DFT results

F4O2Rb2Te (I4/m) by HSE06 -> theoretical density 3.741 g/cm3, average nearest-neighbor distance 2.124 Å
Ge2Pu (P6/mmm) by PBEsol (remark: not the ground state) -> theoretical density 10.66 g/cm3, average nearest-neighbor distance 2.698 Å, lattice parameter a 4.306 Å, average Ge-site bond length (3 nearest neighbors) 2.486 Å [measured: Ge2Pu (ThSi2 type, I41/amd): density 10.98 g/cm³ (X-ray)]
PAs3Te6 (P21/m) by r2SCAN -> theoretical density 5.430 g/cm3, average nearest-neighbor distance 2.634 Å, lattice parameter a 12.95 Å, cell length b 4.013 Å, lattice constant c 13.14 Å, ∠(a, c) of the conventional cell 113.8 deg
Fe2HfSn3 (Cmmm) by r2SCAN -> theoretical density 9.196 g/cm3, average nearest-neighbor distance 2.684 Å, lattice parameter a 5.820 Å, cell length b 8.976 Å, lattice constant c 4.468 Å, average Hf-site bond length (10 nearest neighbors) 2.801 Å
S6SnWZr (Cm) by r2SCAN+D3(BJ) -> theoretical density 5.083 g/cm3, average nearest-neighbor distance 2.468 Å, lattice parameter a 13.14 Å, cell length b 3.506 Å, lattice constant c 8.592 Å, ∠(a, c) of the conventional cell 104.7 deg
Cu4GaPd (F-43m) by r2SCAN -> theoretical density 9.284 g/cm3, average nearest-neighbor distance 2.524 Å, lattice parameter a 6.752 Å, average Ga-site bond length (16 nearest neighbors) 2.830 Å
Cd6SnS3Se4 (Cm) by PBEsol -> theoretical density 6.573 g/cm3, average nearest-neighbor distance 2.740 Å, lattice parameter a 17.15 Å, cell length b 3.960 Å, lattice constant c 9.669 Å, ∠(a, c) of the conventional cell 112.0 deg
TaW2Mo3 (I4/mmm) by r2SCAN -> theoretical density 14.44 g/cm3, average nearest-neighbor distance 2.745 Å, lattice parameter a 4.489 Å, lattice constant c 19.10 Å, average W-site bond length (8 nearest neighbors) 2.748 Å
C2N3Si2V3 (R3m) by r2SCAN (remark: doubtful) -> theoretical density 5.127 g/cm3, average nearest-neighbor distance 1.956 Å, lattice parameter a 2.902 Å, lattice constant c 36.65 Å, average Si-site bond length (6 nearest neighbors) 2.026 Å
Mn3Fe6Ni4Pd2 (P-1) by PBEsol (remark: doubtful) -> theoretical density 9.535 g/cm3, average nearest-neighbor distance 2.445 Å, lattice parameter a 4.303 Å, cell length b 4.312 Å, lattice constant c 10.37 Å, average Pd-site bond length (12 nearest neighbors) 2.533 Å
Mg3SeTe5Zn3 (P3m1) by r2SCAN -> theoretical density 4.542 g/cm3, average nearest-neighbor distance 2.657 Å, lattice parameter a 4.374 Å, lattice constant c 21.75 Å, average Mg-site bond length (4 nearest neighbors) 2.753 Å
Al6AsS4 (Cmcm) by PBEsol -> theoretical density 2.954 g/cm3, average nearest-neighbor distance 2.469 Å, lattice parameter a 3.337 Å, cell length b 11.24 Å, lattice constant c 21.88 Å, average Al-site bond length (first coordination sphere) 2.596 Å
Co4Mn3Pt3 (P3m1) by PBEsol (remark: doubtful: the run may have ended in a false, metastable or unconverged electronic or spin state) -> theoretical density 13.61 g/cm3, average nearest-neighbor distance 2.470 Å, lattice parameter a 2.602 Å, lattice constant c 20.50 Å, average Mn-site bond length (12 nearest neighbors) 2.524 Å
LiNbCoAl (P42/mmc) by r2SCAN -> theoretical density 5.757 g/cm3, average nearest-neighbor distance 2.591 Å
wurtz-stannite Ag2HgGeS4 (Pmn21) by HSE06 -> theoretical density 5.489 g/cm3, average nearest-neighbor distance 2.344 Å, lattice parameter a 7.839 Å, cell length b 7.136 Å, lattice constant c 6.675 Å, average Ag-site bond length (4 nearest neighbors) 2.567 Å [measured: a = 8.025, b = 6.868, c = 6.596 Å (on the paper's own axes); Ag2HgGeS4 (orthorhombic): density 5.629 g/cm³ (X-ray density)]
AuClI2K4 (P-1) by r2SCAN -> theoretical density 3.372 g/cm3, average nearest-neighbor distance 3.341 Å, lattice parameter a 9.610 Å, cell length b 9.625 Å, lattice constant c 9.646 Å, average K-site bond length (6 nearest neighbors) 3.409 Å